Simulation summary

- TiRh2In (space group Fm-3m): CHGNet 0.3.0 (machine-learned potential) average volume per atom 16 Å³/atom
- orthorhombic AlMoSi (space group Fdd2, No. 43): PBEsol average volume per atom 14 Å³/atom
- hexagonal Ir3Co2Ti3 (space group P-62m, No. 189), -2.4% strain applied along the [0001] axis: r2SCAN average volume per atom 13 Å³/atom
- cubic AuCaSrSb (space group F-43m, No. 216): PBEsol average volume per atom 27 Å³/atom
- rhombohedral FeVF6 (space group R-3, No. 148): PBEsol average volume per atom 14 Å³/atom
- trigonal ZnSrO2 (space group P3121, No. 152): HSE06 average volume per atom 15 Å³/atom; vs lab value: ZnSrO2 (Pnma): volume 13.90 Å³/atom (diffraction)
- orthorhombic NiNb5 (space group Cmmm, No. 65): vdW-DF3-opt1 average volume per atom 16 Å³/atom; vs lab value: NiNb5 (Fd-3m): volume 16.44 Å³/atom (diffraction)
- zinc blende SiC, biaxial ε∥ = -0.5%, (111) plane: EDIP (force field) average volume per atom 10 Å³/atom; vs lab value: unstrained SiC (F-43m): volume 10.35 Å³/atom (diffraction)
- monoclinic Nb2Sr2O7 (space group C2/m, No. 12): PBEsol average volume per atom 18 Å³/atom; vs lab value: Nb2Sr2O7 (Cmc21): volume 13.58 Å³/atom (diffraction)
- Ir6SiGe (space group I-42m): HSE06 average volume per atom 14 Å³/atom
- rhombohedral Zn2V2C (space group R-3m, No. 166): PBEsol average volume per atom 12 Å³/atom
- tetragonal TaTi2Si2 (space group P4/mbm, No. 127): AM05 average volume per atom 15 Å³/atom
- tetragonal In4AgNi (space group P4/mmm, No. 123): r2SCAN+rVV10 average volume per atom 21 Å³/atom
- In3AlAs2Sb2 (space group Pmm2), +3% uniaxial strain along [010]: GAM average volume per atom 33 Å³/atom
- orthorhombic PtIrCa2N2 (space group Pmmm, No. 47): SevenNet-l3i5 (machine-learned potential) average volume per atom 17 Å³/atom
- HfNiCu (space group I4mm): MACE-MPA-0 (machine-learned potential) average volume per atom 15 Å³/atom